Computed values

## tetragonal CoTa4Ge in I422, No. 97
vdW-DF3-opt2 results
volume per atom: 15.9 Å³/atom

## rhombohedral GaIn4N2Sb3 in R3m, No. 160
PBEsol results
E_form: 0.22 eV per atom

## tetragonal B3As2Sb in I-4m2, No. 119, +6.75% shear strain between [001] and [110]
HSE03 results
calculated smallest valence-to-conduction band gap at the same k-point: 1.175 eV

## orthorhombic AlIn2BAs4 in Amm2, No. 38, at 4 GPa
LDA results
volume per atom: 21.2 Å³/atom

## tetragonal Ga3BAs4 in P-4m2, No. 115
GFN1-xTB (tight binding) results
remark: without LO-TO splitting
highest phonon wavenumber at q = 0 (without LO–TO splitting): 515 cm^-1

## Pd6Au2Zn3Cd in I4mm
r²SCAN+rVV10 results
E_form: -0.43 eV per atom

## tetragonal ZnRh2Ta in I4/mmm, No. 139
RPA@r²SCAN results
E_form: -0.62 eV per atom

## AlB2-type TiB2 in P6/mmm
PBEsol results
volume per atom: 8.4 Å³/atom
experimental value: volume 8.55 Å³/atom (diffraction)

## TaAsO in P21/c
PBEsol results
density of states N(E) averaged over approximately E_F ± 0.4 eV: 0.417 states/eV per atom

## trigonal AlCo2Ge2 in P-3m1, No. 164
PBEsol results
remark: without LO-TO splitting
highest phonon wavenumber at q = 0 (without LO–TO splitting): 359 cm^-1

## Ag3SiF7 in Cm, +1.5% biaxial strain in the (100) plane
HSE06 results
calculated energy band gap: 2.88 eV

## hexagonal MoPtTe4 in P-6m2, No. 187
rVV10 results
volume per atom: 27.0 Å³/atom

## rhombohedral In3Te4 in R-3m, No. 166, +0.75% uniaxial strain along [1-100]
r²SCAN+D3(BJ) results
lowest ω_opt(Γ) (< 0 if imaginary): 15.04 cm^-1

## Cs2MoOF5 in I4mm, -3.6% biaxial strain in the (001) plane, other dimensions held
HSE06 results
magnetic moment per atom: 0.11 μB per atom

## rutile iridium(IV) oxide
r2SCAN results
volume per atom: 10.6 Å³/atom
experimental value: volume 10.68 Å³/atom (diffraction)

## SnTiS2Se2 in P3m1
rVV10 results
bulk elastic modulus: 36 GPa